{"compound": "BiLaNa2Te2S2", "space_group": "P2/m, no. 10", "method": "r2SCAN", "remark": "doubtful: two programs disagree under PBEsol", "hole mass (harmonic mean over directions) [m_e]": 0.526}
{"compound": "SnZr2S5Se", "space_group": "P3m1, no. 156", "system": "at 2 GPa", "method": "r2SCAN+D3(BJ)", "change in volume [%]": -5.244}
{"compound": "WVTi", "space_group": "I4mm, no. 107", "method": "SevenNet-l3i5 (machine-learned potential)", "bulk modulus [GPa]": 159}
{"compound": "Ag4LuLa3O4", "space_group": "I4mm, no. 107", "method": "SevenNet-l3i5 (machine-learned potential)", "lowest optical phonon at the zone centre (negative if imaginary) [cm⁻¹]": -33.43}
{"compound": "Rh2TiSi", "space_group": "Fmmm, no. 69", "method": "HSE06", "density of states within about 0.4 eV of the Fermi level [states/eV per atom]": 0.184}
{"compound": "K2CdBr2Cl2", "space_group": "C2/m", "method": "PBEsol", "remark": "doubtful: the cell and its end members may not have kept one structure", "energy of mixing from K2CdBr4 and K2CdCl4 in the C2/m structure [meV/atom]": 2.242}
{"compound": "ordered Ga0.5Al0.5As0.75Sb0.25", "space_group": "R3m, no. 160", "method": "PET-OMAD-S (machine-learned potential)", "lowest optical phonon at the zone centre (negative if imaginary) [cm⁻¹]": 43.50, "mean lattice thermal conductivity at 300 K [W/(m K)]": 20.10, "lattice thermal conductivity across the c axis at 300 K [W/(m K)]": 24.09, "mean lattice thermal conductivity at 300 K with a single isotope of each element [W/(m K)]": 20.34}
{"compound": "HfY2N2", "space_group": "C2/m, no. 12", "method": "optB86b-vdW", "density of states within about 0.4 eV of the Fermi level [states/eV per atom]": 0.597}
{"compound": "ordered Cd0.4Zn0.6Se0.6Te0.4", "space_group": "R3m, no. 160", "system": "+0.5% biaxial strain in the (11-20) plane", "method": "Stillinger-Weber (force field)", "volume [Å³ per atom]": 27.0}
{"compound": "ordered NbRhSb0.25As0.75", "space_group": "P-43m, no. 215", "method": "r2SCAN+rVV10", "volume [Å³ per atom]": 18.0}
{"compound": "MoCaBa2O6", "space_group": "C2/m, no. 12", "method": "N12", "volume [Å³ per atom]": 14.4, "experiment": "MoCaBa2O6 (Fm-3m): volume = 14.71 Å³/atom (diffraction)"}
{"compound": "V2ScN", "space_group": "Cmmm, no. 65", "method": "LDA", "formation energy [eV per atom]": -0.95}